Au2Cu2TiS4 (I-42m), on the lattice of Ag2Cu2TiS4 by GW (G0W0@r²SCAN) -> theoretical electronic band gap 1.27 eV
monoclinic La2C2P4ClF (Pm, No. 6) by HISS+SOC -> theoretical electronic band gap 0.56 eV
CdInGaSe2Te2 (C2), +2.4% uniaxial strain along [001], other dimensions held by HSE06 -> theoretical electronic band gap 1.72 eV
monoclinic Mo3S3Se2Te (Cm, No. 8), under biaxial strain of +1.5% in the (001) plane by SCAN0 -> theoretical electronic band gap 1.83 eV
tetragonal CdCuO2 (I-42d, No. 122) by r²SCAN+rVV10 -> theoretical electronic band gap 0.00 eV
rock-salt LaN (Fm-3m) by r²SCANh -> theoretical electronic band gap 0.78 eV
rhombohedral InAl5As6 (R3, No. 146) by GLLB-SC -> theoretical electronic band gap 2.58 eV
trigonal In4N2PSb (P3m1, No. 156), constrained to the In4N2PAs lattice by rev-vdW-DF2 -> theoretical electronic band gap 0.00 eV
GaPSiSe (P3m1), on the lattice of GaPSiS by HSEsol -> theoretical electronic band gap 1.03 eV
rhombohedral ordered Cd0.25Hg0.75Se0.25Te0.75 (R3m, No. 160) by HISS -> theoretical electronic band gap 0.56 eV
tetragonal BaHfN2 (P4/nmm, No. 129) by HISS -> theoretical electronic band gap 2.80 eV; vs measured: band gap 2.17 eV (polycrystal, optical absorption edge)
KNaCd2As2 (P4mm) by r2SCAN -> theoretical electronic band gap 0.40 eV
4H-germanium, -1.6% axial strain in the [11-20] direction by QSGW (remark: doubtful) -> theoretical electronic band gap 0.61 eV
cubic MgSnF6 (magnesium hexafluorostannate) (Fm-3m, No. 225) by HSE06 -> theoretical electronic band gap 7.50 eV
triclinic SrB2SiS6 (P1, No. 1) by evGW0@r²SCAN -> theoretical electronic band gap 4.36 eV
SrMg6InGa (P4mm) by HSE06 -> theoretical electronic band gap 0.00 eV
SrLaN4 (C2) by r²SCAN+SOC -> theoretical electronic band gap 0.00 eV
orthorhombic W2NbCN2 (Imm2, No. 44) by r2SCAN -> theoretical electronic band gap 0.00 eV
orthorhombic Mg3RhGa2 (Immm, No. 71), +2% axial strain in the [100] direction by HSEsol (remark: doubtful: it relaxed to a cell whose proportions differ from the given one's by over 8%) -> theoretical electronic band gap 0.00 eV
tetragonal Y2SiSe (P4/mmm, No. 123), constrained to the Sc2SiSe lattice by HISS+SOC -> theoretical electronic band gap 0.00 eV
B5N3PAs (Imm2), +4.5% biaxial strain in the (100) plane by revTPSS -> theoretical electronic band gap 0.00 eV
rhombohedral HfZrSiP (R3m, No. 160), constrained to the HfZrAsP lattice by MS-B86bl -> theoretical electronic band gap 0.00 eV
tetragonal BeGa2SiN4 (I-42m, No. 121) by HSE06 -> theoretical electronic band gap 4.72 eV
cubic NiPt3Al8 (Pm-3m, No. 221) by HSE06 -> theoretical electronic band gap 0.00 eV